1. Ga4GeSb2Te (space group I-42m): HISS+SOC mean atomic volume 27.3 A^3/atom
2. WC-type niobium nitride, -1% biaxial strain in the (10-10) plane: DFT-LDA mean atomic volume 10.5 A^3/atom [experiment: unstrained NbN (P-6m2): volume 10.44 Å³/atom (diffraction)]
3. Ca3SeC3 (space group P-6m2): WC mean atomic volume 18.5 A^3/atom
4. tetragonal Mn2FeGa (space group P4/mmm): BEEF-vdW (remark: doubtful) mean atomic volume 12.6 A^3/atom